trigonal ZrSSe in No. 156 by PBE+D3(BJ) → CBM effective mass 0.51 m₀
cubic Ga4AsN3 in No. 215 by DFT-PBEsol → lattice constant a 4.799 angstrom, density 5.947 g cm⁻³, mean NN distance 2.053 angstrom
Ti2V2Pt4B7 in I4/mmm by DFT-PBE → magnetic moment per atom 0.0 μB/atom
hexagonal PdCo in No. 187, +1.5% [0001] uniaxial strain by DFT-PBEsol → volume 13 A^3/atom
rhombohedral Sc2PbTe4 in No. 166 by r2SCAN+rVV10 → CBM effective mass 1.46 m₀
TiAl3-type Pt3V, -2% [110] uniaxial strain by optB88-vdW → magnetic moment per atom 0.1 μB/atom; vs lab value: unstrained Pt3V (I4/mmm): saturation moment per atom 0.025 μB (4.2 K, high-field magnetization to 150 kOe)
hexagonal TiB2 by DFT (r2SCAN) → DOS within ~0.2 eV of EF 0.125 states/eV per atom
tetragonal ordered Hf0.5Zr0.5O2 in No. 115, 3 GPa by DFT (r2SCAN) → lattice constant a 3.568 angstrom, c-axis lattice parameter 5.162 angstrom, density 8.431 g cm⁻³, mean NN distance 2.063 angstrom
trigonal YLaO3 in No. 156 by HSE06@PBE → theoretical smallest direct gap 6.353 eV
WSTe in R3m by DFT (LDA) → volume 20 A^3/atom
zinc blende Si0.5Ge0.5 by GFN1-xTB (tight binding) → bulk modulus B0 76 GPa
ReSeTe, sheet by DFT-PBE → mean NN distance 2.591 angstrom, thickness t measured between outermost atomic centres 3.198 angstrom, lattice constant a 3.583 angstrom, Re-site bond length averaged over the 6 nearest neighbours 2.616 angstrom
monoclinic Ni8CoFe2Mn in No. 12, -1% [100] uniaxial strain by DFT-PBE → lattice constant a 8.633 angstrom, b lattice parameter 5.020 angstrom, c-axis lattice parameter 6.162 angstrom, density 8.645 g cm⁻³, mean NN distance 2.485 angstrom, shortest bond length from Mn to its first coordination sphere 2.497 angstrom
cubic CuTe in No. 225 by MACE-MPA-0 (machine-learned potential) (remark: doubtful: it includes the strain energy of another functional's geometry) → formation energy per atom 0.0 eV atom⁻¹; vs lab value: CuTe (Pmmn): formation enthalpy -23.5 kJ/mol (give or take 0.016, at 298 K, from the electromotive force of cells)
GeTaVS6, sheet by DFT (LDA) → conduction band minimum below the vacuum level 5.6 eV
Ca3Mn2FeGe6 in Immm by DFT-PBE → theoretical k-mesh bandgap (can be wider than the actual bandgap, values under 0.1 eV given as 0) 0.00 eV